Simulation summary

TiSn3S7Te in P3m1, trigonal (+1.2% uniaxial strain along [11-20]) was studied in r²SCAN+rVV10, where its lattice constant a equals 3.653 Å, its lattice constant c equals 24.07 Å, its density equals 4.476 g/cm³, its mean distance to the nearest neighbour equals 2.567 Å, its shortest distance from Te to its first shell of neighbours equals 2.894 Å and its longest distance from Te to its first shell of neighbours equals 2.899 Å.
In experiments on Ir3Si (I4/mcm), a = 5.222, c = 7.954 Å (U3Si type) and the density is 18.52 g/cm³ (SeTl type). Within r²SCAN, Ir3Si in I4/mcm is found to have a lattice constant a of 5.254 Å, a lattice constant c of 7.994 Å, a density of 18.21 g/cm³, a mean distance to the nearest neighbour of 2.472 Å, a shortest distance from Si to its first shell of neighbours of 2.421 Å and a longest distance from Si to its first shell of neighbours of 2.627 Å.
Within r²SCAN, YNbSe4 in C2/c, monoclinic (+1.5% biaxial strain in the (100) plane) is found to have a lattice constant a of 8.148 Å, a lattice constant b of 14.36 Å, a lattice constant c of 6.536 Å, a density of 5.434 g/cm³, a mean distance to the nearest neighbour of 2.582 Å and a shortest distance from Se to its first shell of neighbours of 2.449 Å.
Within r²SCAN, Ta6W5Nb in Immm, orthorhombic is found to have a lattice constant a of 4.582 Å, a lattice constant b of 6.473 Å, a lattice constant c of 13.74 Å, a density of 17.10 g/cm³, a mean distance to the nearest neighbour of 2.791 Å and a shortest distance from Nb to its first shell of neighbours of 2.817 Å.
As measured, C8H10N2O3 (Cc) has a = 14.15, b = 9.285, c = 8.108 Å (single crystal, 223 K, single-crystal X-ray diffraction, on the paper's own axes). Within r²SCAN+D3(BJ), C8H10N2O3 in Cc, monoclinic (at 2 GPa) is found to have a lattice constant a of 13.43 Å, a lattice constant b of 8.071 Å, a lattice constant c of 7.665 Å, a density of 1.608 g/cm³, a mean distance to the nearest neighbour of 1.134 Å and a shortest distance from N to its first shell of neighbours of 1.028 Å.
Within r²SCAN+D3(BJ), TiPtTe4 in P2/m, monoclinic (at 4 GPa) is found to have a lattice constant a of 5.728 Å, a lattice constant b of 3.884 Å, a lattice constant c of 6.657 Å, a density of 8.447 g/cm³, a mean distance to the nearest neighbour of 2.697 Å and a shortest distance from Ti to its first shell of neighbours of 2.711 Å.
Within r²SCAN, Ga6Al2P5Sb3 in R3m, rhombohedral (+1.6% biaxial strain in the (11-20) plane) is found to have a lattice constant a of 4.082 Å, a lattice constant c of 80.87 Å, a density of 4.289 g/cm³, a mean distance to the nearest neighbour of 2.434 Å, a shortest distance from P to its first shell of neighbours of 2.374 Å and a longest distance from P to its first shell of neighbours of 2.482 Å.
RbTe in P-62m, hexagonal (at 1 GPa) was studied in HSE, where its lattice constant a equals 9.855 Å, its lattice constant c equals 6.430 Å, its density equals 3.925 g/cm³, its mean distance to the nearest neighbour equals 3.218 Å, its shortest distance from Rb to its first shell of neighbours equals 3.627 Å and its longest distance from Rb to its first shell of neighbours equals 3.705 Å.
MgCdCoAs2O8 in P1, triclinic (+1.6% biaxial strain in the (001) plane) was studied in GGA-PBEsol, where its lattice constant a equals 5.359 Å, its lattice constant b equals 5.363 Å, its lattice constant c equals 6.730 Å, its density equals 4.657 g/cm³, its mean distance to the nearest neighbour equals 1.794 Å and its shortest distance from Mg to its first shell of neighbours equals 1.981 Å.
Within r²SCAN+D3(BJ), GaAlSe3 in Cmc2_1, orthorhombic is found to have a lattice constant a of 3.779 Å, a lattice constant b of 19.47 Å, a lattice constant c of 6.177 Å, a density of 4.876 g/cm³, a mean distance to the nearest neighbour of 2.410 Å and a shortest distance from Al to its first shell of neighbours of 2.504 Å.
Measurements on C6H8O4 (P1) find a = 4.558, b = 4.747, c = 8.15 Å (293 K, X-ray diffraction, on the paper's own axes). C6H8O4 in P1 (at 3 GPa) was studied in r²SCAN+D3(BJ) (remark: doubtful: the cell's symmetry or starting geometry may have kept it from a lower structure), where its lattice constant a equals 4.195 Å, its lattice constant b equals 4.270 Å, its lattice constant c equals 7.810 Å, its density equals 1.756 g/cm³ and its change in volume equals -12.51 %.
C12H16CdN2S8 in C2/m, monoclinic (-0.8% biaxial strain in the (010) plane) was studied in r²SCAN+D3(BJ), where its lattice constant a equals 16.54 Å, its lattice constant b equals 7.950 Å, its lattice constant c equals 9.267 Å, its density equals 1.759 g/cm³, its mean distance to the nearest neighbour equals 1.312 Å and its shortest distance from N to its first shell of neighbours equals 1.332 Å.
Within HSE, LuScCu2O2Se2 in P4mm, tetragonal (at 10 GPa) is found to have a lattice constant a of 3.676 Å, a lattice constant c of 8.381 Å, a density of 7.872 g/cm³, a mean distance to the nearest neighbour of 2.271 Å, a shortest distance from Lu to its first shell of neighbours of 2.171 Å and a longest distance from Lu to its first shell of neighbours of 2.171 Å.
Within HSE, CdZn2SeTe2 in P3m1, trigonal (-0.75% uniaxial strain along [11-20]) is found to have a lattice constant a of 4.333 Å, a lattice constant c of 10.73 Å, a density of 5.525 g/cm³, a mean distance to the nearest neighbour of 2.626 Å, a shortest distance from Se to its first shell of neighbours of 2.585 Å and a longest distance from Se to its first shell of neighbours of 2.648 Å.
Within r²SCAN, BaMoSe3 in P6_3/mmc, hexagonal (at 2 GPa) is found to have a lattice constant a of 6.987 Å, a lattice constant c of 5.978 Å, a density of 6.178 g/cm³, a mean distance to the nearest neighbour of 2.748 Å, a shortest distance from Se to its first shell of neighbours of 2.561 Å and a longest distance from Se to its first shell of neighbours of 2.561 Å.
As measured, unstrained Au (fcc, Fm-3m) has a = 4.08 Å and a density of 19.32 g/cm³ (273 K). Within r²SCAN, face-centered cubic gold (-0.75% biaxial strain in the (111) plane) is found to have a lattice constant a of 4.124 Å, a density of 18.65 g/cm³, a mean distance to the nearest neighbour of 2.896 Å, a shortest distance from Au to its first shell of neighbours of 2.896 Å, a longest distance from Au to its first shell of neighbours of 2.937 Å and a strain normal to the (111) plane of 1.334 %.